First-principles data

According to r2SCAN+rVV10, α-Cr (spin polarization neglected) has a theoretical bandgap energy of 0.00 eV. Experiment gives Cr (bcc, Im-3m) a band gap of 0 eV (a metal, no gap).
At the r2SCAN meta-GGA level, Gd2W3O12 (Pbcn) shows a cell volume per atom of 21.8 Å^3/atom.
According to r2SCAN with independent particles and HSE06's gap, at long wavelengths, Li₂₃CuNb₈O₃₂ (Cm, monoclinic) (gap: HSE06, wavelength: 589, thickness: 500) has an index of refraction n(λ → ∞) at the independent-particle level of 1.97 and a static birefringence Δn (IPA) of 0.038.
At the r2SCAN meta-GGA level, Zr₄Ni₃Ir (Pmm2, orthorhombic) shows a cell volume per atom of 17.1 Å^3/atom.
At the r2SCAN, against HSE06's band edges level, As on Se's site in Ag2CdSiSe2S2 (C2) shows a depth of the donor charge transition level from the CBM of 1.71 eV, an acceptor transition level relative to the valence band maximum of 1.00 eV and a trap depth of the deepest defect level, relative to the nearest band edge of 0.72 eV.
According to r2SCAN meta-GGA, SmErO₃ (Pnma, orthorhombic) has a B_0 of 159 GPa.
According to HSE06 hybrid DFT, anatase (TiO₂) has a theoretical direct band gap of 4.03 eV, a calculated density of 3.91 g/cm3 and an energy above the lowest-energy combination of other phases of -160 meV/atom. As measured, it has a smallest direct gap of 3.5 eV (anatase) and a density of 3.9 g/cm³ (anatase, theoretical density).
According to r2SCAN meta-GGA, HoRh₂Si₂ (I4/mmm, tetragonal) has an enthalpy of formation of -1.20 eV/atom.
At the r2SCAN+rVV10 level, wurtz-stannite Li₂CdGeO₄ shows an enthalpy of formation of -1.97 eV/atom.
At the r2SCAN meta-GGA level, FeB-type YNi (Pnma, orthorhombic) shows a cell volume per atom of 20.1 Å^3/atom. In experiments on it, the volume is 20.34 Å³/atom (diffraction).
According to the study of adsorption in HSE06+D4 (starting from r2SCAN's structures), the Cu₆MoO₈ (111) surface (Pm3̄, cubic) has a ΔE_ads(OH) at the HSE06-D4 level of 0.20 eV.
At the r2SCAN+U level, Cu₂₃CrO₂₄ (P1̄, triclinic) shows a max. atomic moment of 2.84 μ_B, a μ_0M of 0.00 T and a magnetic energy difference ΔE = E_other − E_FM (lowest-energy other order) of -36 meV per magnetic atom.
According to hybrid HSE06, at 300 K with vibrations, In₄As₃P (Pmm2, orthorhombic) has a HSE06 volume at 300 K including vibrational effects of 27.91 Å^3/atom.
At the the study of adsorption in HSE06 (starting from r2SCAN's structures) level, the Hf₃ZrN₂ (101̄) surface (Pm, monoclinic) (remark: on one of two sides that nearly tie) shows an energy of hydrogen adsorption with the Heyd–Scuseria–Ernzerhof (HSE06) functional of -1.26 eV.
At the r2SCAN, against HSE06's band edges level, H in an interstitial position in Cd₂Si₂As₃P (C2, monoclinic) shows a depth of the donor charge transition level from the CBM of 0.68 eV, a trap depth of the deepest defect level, relative to the nearest band edge of 0.68 eV, an acceptor transition level relative to the valence band maximum of 1.04 eV and a ΔE_form(H_i, q = +1) at the VBM of 0.73 eV.
According to r2SCAN meta-GGA, the B2 USb (321) surface has an electron work function of 3.85 eV.